We ran DFT-PBEsol on TiRuO₄ in P2₁/c and found that its magnetic moment per atom is 0.1 Bohr magnetons per atom.
We ran DFT-PBEsol on rutile germanium dioxide and found that its V/N is 10 Å³ per atom. In the lab, it shows a volume of 9.21 Å³/atom (diffraction).
When Cs₂Cu₂Br₅I in Fmm2 is calculated with DFT-PBE, the V/N is 35 Å³ per atom.
When OsFeSb₃As in Pm (-1.5% [010] uniaxial strain) is calculated with DFT-PBEsol, the total energy per atom referenced to zero strain is 2.706 meV atom⁻¹ and the tension-positive uniaxial stress is -3.203 GPa.
We ran DFT-PBE on HfNbO₄ in P-4m2 ((001)-plane biaxial strain: +1%) and found that its out-of-plane strain ε⊥ for the (001) orientation is -0.464 %.
We ran AM05 on Ti4VCN4 in R3m and found that its calculated band gap is 0.0 eV.
When Mg₂Zn₃S₄Se in R3m (+4.5% uniaxial deformation along [11-20], cell otherwise fixed) is calculated with DFT-PBEsol, the calculated band gap is 1.6 eV.
When Mo3VS8 in Imm2 (+1% uniaxial strain along [001]) is calculated with PBE+D3(BJ), the a is 3.140 Å, the b is 23.69 Å, the lattice parameter c is 5.511 Å, the mass density is 4.824 g/cc, the average distance from each atom to its closest neighbor is 2.375 Å and the shortest S–neighbor distance in the first coordination shell is 2.338 Å.
When B1 tantalum carbide is calculated with r2SCAN+rVV10, the DOS within ~0.2 eV of EF is 0.303 states/eV per atom and the mean Fermi speed is 10.02 10⁵ m/s.
When a 2D sheet of WCrO₆ (at the lattice parameters of WMoO₆) is calculated with DFT-PBEsol (remark: doubtful), the electron affinity is 8.1 eV.
When MgZn₃O₄ in Cm (+3% [001] uniaxial strain) is calculated with DFT-PBE, the a is 11.95 Å, the b is 3.255 Å, the lattice parameter c is 5.849 Å, the mass density is 4.760 g/cc, the average distance from each atom to its closest neighbor is 2.000 Å and the shortest Mg–neighbor distance in the first coordination shell is 1.986 Å.
When a 2D sheet of sodium tetraiodoaluminate is calculated with PBE0@PBE, the ionization potential (IP) is 6.9 eV.
When Ga₃Al₂As₄Sb in R3m ((0001)-plane biaxial strain: +2.4%) is calculated with DFT (LDA), the total energy per atom referenced to zero strain is 12.52 meV atom⁻¹ and the average in-plane stress (tensile positive) is 3.427 GPa.
When Fe₄CoPt₂Ni in Amm2 (shear strain of +3.6% between the [001] and [010] directions) is calculated with EAM (force field), the total energy per atom referenced to zero strain is -4.523 meV atom⁻¹ and the shearing stress is -3.147 GPa.
We ran DFT-PBE on a sheet of MoSSe (+3.6% uniaxial strain along a shortest lattice vector, other dimensions held) and found that its total energy per atom referenced to zero strain is 12.88 meV atom⁻¹ and its uniaxial membrane stress (negative in compression) is 3.739 N/m.
When a 2D sheet of tungsten sulfoselenide is calculated with DFT-PBEsol (remark: doubtful), the electron affinity is 3.3 eV.
We ran HSE06@PBE on MgHgSe2 in R3m (+1% biaxial strain in the (10-10) plane) and found that its calculated lowest direct band-gap energy E_dir is 1.088 eV.
When MgZnSiO₄ in Imma is calculated with DFT-r2SCAN, the hole conductivity effective mass (directional harmonic mean) is 1.137 mₑ.
We ran DFT-PBE on MgHgSeTe in Pmm2 and found that its Debye temperature ΘD from the average sound velocity is 163.6 K.
When Sn₃Si₃C₄Ge₂ in P3m1 (under 20 GPa) is calculated with PET-MAD-S 1.6 (machine-learned potential), the V/N is 14 Å³ per atom.
When InGa₂N₃ in I-4m2 (+1% [001] uniaxial strain) is calculated with GFN1-xTB (tight binding), the V/N is 14 Å³ per atom.
We ran PET-OMat-S (machine-learned potential) on InZnH₃ in Pm-3m and found that its V/N is 12 Å³ per atom.
When Al₂SiO₅ in Cmcm is calculated with PET-OMat-S+D3(BJ) (machine-learned potential), the total-energy difference E − E_P-1 is 94.30 meV atom⁻¹.
We ran DFT-r2SCAN on zinc sulfate in F-43m (under 1.5 GPa) and found that its a is 7.732 Å, its mass density is 2.320 g/cc and its average distance from each atom to its closest neighbor is 1.528 Å. Experimentally, ZnSO4 (orthorhombic, Pnma) at ambient pressure has a density of 3.8 g/cm³ (298 K).
When a sheet of BiSbSe3 is calculated with DFT (LDA) (remark: doubtful), the electron affinity is 5.3 eV.
When romarchite (tin monoxide) (P4/nmm starting geometry) is calculated with rev-vdW-DF2, the mass density is 6.243 g/cc, the average distance from each atom to its closest neighbor is 2.246 Å, the a is 3.846 Å, the lattice parameter c is 4.845 Å and the minimum pair distance r_min around Sn sites is 2.246 Å. Experiment gives it a density of 6.25 g/cm³ (tetragonal, PbO (red) type) and a = 3.79, c = 4.83 Å (romarchite).
When Sn₂Pt₂S₇Se in Cm (-2% [010] uniaxial strain) is calculated with DFT-PBE, the a is 12.73 Å, the b is 7.142 Å, the lattice parameter c is 7.450 Å, the mass density is 5.570 g/cc, the average distance from each atom to its closest neighbor is 2.442 Å and the shortest Sn–neighbor distance in the first coordination shell is 2.579 Å.
When TiSiCSn in R3m is calculated with r2SCAN+rVV10, the DOS within ~0.2 eV of EF is 0.477 states/eV per atom, the mean Fermi speed is 2.932 10⁵ m/s, the spin polarization P close to the Fermi level is 57.75 % and the highest spin magnetic moment among all atomic sites is 0.371 μ_B.
When copper(II) selenide in P4/nmm ((001)-plane biaxial strain: +2.4%) is calculated with PBE+D3(BJ), the wavenumber of the lowest-lying optical phonon at the Brillouin zone centre (negative if imaginary) is 97.23 cm^-1.
When CoCr2O4 in Fd-3m is calculated with DFT (LDA) (remark: doubtful: a missing or small moment may come from starting with too little spin, or none), the DOS within ~0.4 eV of EF is 1.124 states/eV per atom.
When CuAu-ordered Ga₂PAs in P-4m2 is calculated with PBE+D3(BJ), the V/N is 22 Å³ per atom.
We ran DFT-PBE on a 2D sheet of Ta₃NbSe₈ and found that its E_vac − EF is 4.8 eV.